First-principles data

When MgCr2O4 (Fd-3m) is measured, the formation enthalpy is -426.3 kcal/mol (298 K). According to r2SCAN+U, magnesiochromite (magnesium chromite) has a ΔE_f of -2.62 eV atom⁻¹. In the lab, GaAs (F-43m) shows a zone-centre TO phonon of 273 cm⁻¹ (zinc blende, infrared lattice spectra). According to BLYP, zinc-blende gallium monoarsenide has a TO(Γ) frequency of 235 cm^-1. In the lab, DyAs (Fm-3m) shows a formation enthalpy of -78.1 kcal/mol, or -1.69 eV/atom (NaCl structure). According to vdW-DF3-opt2, DyAs (dysprosium monoarsenide) (Fm-3m, #225) has a ΔE_f of -1.60 eV atom⁻¹. As measured, LaOBr (P4/nmm) has a = 4.159, c = 7.392 Å. According to DFT (r2SCAN), LaOBr (P4/nmm) has a cell length a of 4.139 Å. Experimentally, SrS (Fm-3m) has a smallest direct gap of 4.83 eV (NaCl type, single crystal, 2 K, direct gap at X point). According to HSE06 with spin-orbit coupling, rock-salt strontium monosulfide (on the r2SCAN+rVV10 structure) has a calculated smallest direct band-gap energy E_g,dir of 3.91 eV. In the lab, RhSb3 (Im-3) shows a = 9.232 Å (CoAs3 type). At the LAK level, RhSb3 (Im-3) shows a cell length a of 9.498 Å. According to DFT-PBEsol, GaPd2Zr (Fm-3m, #225) has a volume of 16.1 Å³/atom. According to DFT (r2SCAN), K2Te (dipotassium telluride) (Fm-3m, #225) has a ΔE_f of -1.23 eV atom⁻¹. At the r2SCAN0 level, BaGa2Si2O8 (C2/c) shows a calculated VBM–CBM gap of 7.18 eV. Experiment gives GeIn2Na2Se6 (Cc) an optical gap of 2.47 eV (at an unstated temperature). At the G0W0 from HSE06 level, GeIn2Na2Se6 (Cc, #9) (on the r2SCAN+rVV10 structure) shows a calculated VBM–CBM gap of 3.20 eV. At the B3LYP level, MnB4 (manganese tetraboride) (P21/c, #14) shows a spin moment of manganese of 0.78 μB. Experiment gives YbTe (Fm-3m) a zone-centre TO phonon of 98 cm⁻¹ (IR). At the DFT (LDA) level, YbTe (Fm-3m) shows a TO(Γ) frequency of 133 cm^-1. At the DFT (r2SCAN) level, Al4BaSe7 (Pc, #7) shows a cell length a of 7.684 Å, a cell length b of 6.572 Å, a lattice parameter c of 14.829 Å and a ∠(a, c) of 121.00 degrees. In experiments on AsClHg3S4 (P63mc), a = 7.45, c = 9.022 Å (single crystal, 293 K, single-crystal X-ray diffraction). According to optB88-vdW, AsClHg3S4 (P63mc, #186) has a cell length a of 7.585 Å and a lattice parameter c of 9.014 Å. In the lab, Al2O3 (R-3c) shows a band gap of 8.7 eV (α, single crystal). According to G0W0 from HSE06, α-aluminum(III) oxide (on the r2SCAN structure) has a calculated smallest direct band-gap energy E_g,dir of 10.00 eV. Measurements on Fe4N (Pm-3m) find a = 3.792 Å (γ', precipitates in nitrided R6M5 steel surface, X-ray diffraction). According to DFT-PBE, antiperovskite tetrairon mononitride has a cell length a of 3.790 Å. At the vdW-DF-cx level, CeRu2Si2 (I4/mmm, #139) shows a ΔE_f of -0.84 eV atom⁻¹. Experiment gives CaMoO4 (I41/a) a formation enthalpy of -1546 kJ/mol (298 K, Kubaschewski's thermochemical tables). At the PBE+U level, scheelite-type calcium molybdenum oxide (I41/a, #88) shows a ΔE_f of -2.62 eV atom⁻¹. Measurements on LaTe3 (Cmcm) find a Debye temperature of 180.4 K (single crystal, calorimetric, relaxation calorimetry). At the DFT (r2SCAN) level, LaTe3 (lanthanum tritelluride) (Cmcm, #63) shows a compressional wave velocity v_p of 2.95 km/s, a speed of sound (shear) of 1.67 km/s and a Θ_D of 155 K. In experiments on BN (F-43m), the zone-centre TO phonon is 1065 cm⁻¹ (zincblende, 298 K, Raman microprobe). According to optB86b-vdW, zinc-blende boron nitride has a TO(Γ) frequency of 1031 cm^-1. Experimentally, PtS2 (P-3m1) has a band gap of 0.95 eV. According to mTASK, 1T-platinum disulphide (P-3m1, #164) (on the r2SCAN+rVV10 structure) has a calculated VBM–CBM gap of 1.21 eV. At the r2SCAN0 level, orthorhombic beryllium silicon nitride shows a calculated smallest direct band-gap energy E_g,dir of 7.86 eV. Experimentally, NiTiO3 (R-3) has a = 5.039, c = 13.811 Å (ilmenite type). According to B3LYP, ilmenite nickel titanium trioxide (R-3, #148) has a cell length a of 5.062 Å and a lattice parameter c of 13.937 Å. Measurements on Cu3NbSe4 (P-43m) find a = 5.654 Å (powder). At the RPBE level, sulvanite copper niobium selenide (P-43m, #215) shows a cell length a of 5.832 Å. When Ta (Im-3m) is measured, the shear modulus is 70 GPa, the Young's modulus is 185 GPa (bcc), the Poisson's ratio is 0.342 (bcc), the C11 is 267 GPa (single crystal, 300 K) and the C12 is 161 GPa (bcc, single crystal, 298 K). At the vdW-DF3-opt2 level, Ta (Im-3m) shows a shear modulus of a randomly oriented polycrystal of 64.3 GPa, a tensile modulus (isotropic) of 175 GPa, a polycrystalline Poisson's ratio ν of 0.358, a single-crystal elastic constant C11 of 278 GPa, a single-crystal elastic constant C12 of 169 GPa and a single-crystal elastic constant C13 of 169 GPa. When PtSc (Pm-3m) is measured, a = 3.268 Å (CsCl type). At the revPBE level, B2 PtSc shows a cell length a of 3.323 Å. At the r2SCAN+rVV10 level, yttrium gallium garnet (YGG) shows an energy required to separate the solid into free neutral atoms of 6.00 eV atom⁻¹. At the BLYP level, Heusler Pd2ZrAl (Fm-3m) shows a volume of 17.6 Å³/atom. Experiment gives LiCl (Fm-3m) a = 5.13 Å (cF8). According to SCAN, rock-salt lithium chloride (Fm-3m, #225) has a cell length a of 5.104 Å. According to revPBE, O21Pb4Se6V2 (Fdd2, #43) (remark: it relaxed far from the starting structure) has a ΔE_f of -1.15 eV atom⁻¹. At the DFT-PBE level, Mg3N4SiSr (I41/a, #88) shows a ΔE_f of -0.97 eV atom⁻¹. At the rev-vdW-DF2 level, CaAlSiN3 (Cc) shows a cell length a of 9.882 Å, a cell length b of 5.668 Å, a lattice parameter c of 5.053 Å and a ∠(a, c) of 90.15 degrees.